DFT results

With rVV10, we obtain for InGa2Te2Se (space group Cm, monoclinic) a theoretical bandgap of 0.40 eV.
With r2SCAN, we obtain for NaAg3TiS4 (space group P-43m, cubic) a formation energy per atom of -0.84 eV atom⁻¹.
With LAK, we obtain for TiV2Ru (space group F-43m) (at 3 GPa) an electronic DOS in a window of about ±0.2 eV centered on the Fermi energy of 1.220 states/eV per atom and an average band velocity magnitude at EF of 3.473 10⁵ m/s.
With HSE06+D3, we obtain for selenium monosulfide (space group P1, triclinic) (+1.5% biaxial strain in the (010) plane) a d_max from S to its first coordination shell of 2.214 Å and a lattice strain Δd/d0 of the (010) planes of -1.474 %.
Calculations on Zr3Sc2Zn (space group P4/mmm, tetragonal) with HSE06 yield an electronic DOS in a window of about ±0.2 eV centered on the Fermi energy of 0.946 states/eV per atom.
With PBEsol, we obtain for LaPt2Ga (space group R-3m) a lowest q = 0 optical phonon frequency ν_opt (minus sign if imaginary) of 89.55 cm-1, a ρab (phonon-limited, 300 K) of 15.00 μΩ·cm, a phonon contribution to the c-axis resistivity at room temperature of 31.97 μΩ·cm, an electron-phonon coupling parameter of 0.476 and an average distance an electron travels between collisions at room temperature of 7.254 nm.
With r2SCAN, we obtain for InGaTlSb3 (space group Cc, monoclinic) a lowest q = 0 optical phonon frequency ν_opt (minus sign if imaginary) of 29.57 cm-1.
With r²SCAN+D3(BJ), we obtain for ZnS (space group P63mc) (+1% biaxial strain in the (0001) plane) an average volume per atom of 19.5 Å³ per atom. In experiments on unstrained ZnS (16-layer polytype, P63mc), the volume is 19.78 Å³/atom (diffraction).
Calculations on AgHg2InSe4 (space group I-42m, tetragonal) (-3% biaxial strain in the (001) plane) with r²SCAN+D3(BJ) yield a theoretical bandgap of 0.00 eV.
With PBEsol, we obtain for CsRbSeF6 (space group P3m1, trigonal) an elastic-constant Debye temperature TD of 189.3 K.
With r²SCAN-L, we obtain for Rh7Sn (space group Fm-3m, cubic) (remark: doubtful) an electronic DOS in a window of about ±0.2 eV centered on the Fermi energy of 1.047 states/eV per atom.
With optB88-vdW, we obtain for LaRhP (space group I41md, tetragonal) an average volume per atom of 20.7 Å³ per atom.
Calculations on SrO (space group P63/mmc) with HSE06 yield a theoretical bandgap of 3.93 eV. In the lab, SrO (Fm-3m) shows a band gap of 5.8 eV.
Calculations on Ba2AuAgAs2 (space group Amm2, orthorhombic) with HSE06 yield an average volume per atom of 27.7 Å³ per atom.
Calculations on tetragonal lead titanium oxide (space group P4mm, tetragonal) with r2SCAN yield a lattice parameter along the a axis of 3.842 Å, a mass per unit volume of 7.600 g/cm3, an average nearest-neighbor distance of 1.982 Å and a mean separation ⟨d⟩ between lead and its 8 closest neighbors of 2.644 Å. In experiments on PbTiO3 (P4mm), a = 3.9 Å (tetragonal perovskite, ceramic, 300 K, powder XRD) and the density is 7.9 g/cm³ (single crystal).
Calculations on BeZn2CdSe4 (space group P-42m, tetragonal) with GW (G0W0@PBE) yield a theoretical bandgap of 2.48 eV.
With HISS, we obtain for FePb (space group P6/mmm, hexagonal) (remark: without LO-TO splitting) a highest Γ-point phonon frequency of 222 cm-1.
Calculations on Sn2Ge3SeTe4 (space group Imm2, orthorhombic) with PBEsol yield a theoretical bandgap of 0.00 eV.
Calculations on CsErS2 (space group R-3m, rhombohedral) (+2.4% biaxial strain in the (0001) plane, other dimensions held) with r2SCAN yield a net magnetic moment μ of 0.75 μB per atom.
Calculations on InGa3AsSb3 (space group R3m, rhombohedral) with r2SCAN yield an electronic DOS in a window of about ±0.2 eV centered on the Fermi energy of 0.042 states/eV per atom.
With PBEsol, we obtain for CaLaAsTe (space group R3m, rhombohedral) a lowest q = 0 optical phonon frequency ν_opt (minus sign if imaginary) of 94.10 cm-1.
Calculations on Ca6ZrSe8 (space group Fm-3m, cubic) (at 2 GPa) with PBEsol (remark: without LO-TO splitting) yield a highest Γ-point phonon frequency of 273 cm-1.
Calculations on Cs2Ag2SiC3 (space group Pmm2) with PBEsol+D3(BJ) (remark: doubtful: it relaxed to a cell whose proportions differ from the given one's by over 8%) yield a hole effective mass (harmonic mean over directions) of 1.529 m0.
Calculations on In3Ga5P2As6 (space group R3m, rhombohedral) (+1.2% shear strain between [1-100] and [0001]) with r²SCANh yield a theoretical minimum direct energy gap of 0.808 eV, a strain energy of 0.384 meV per atom and a shear stress of 0.426 GPa.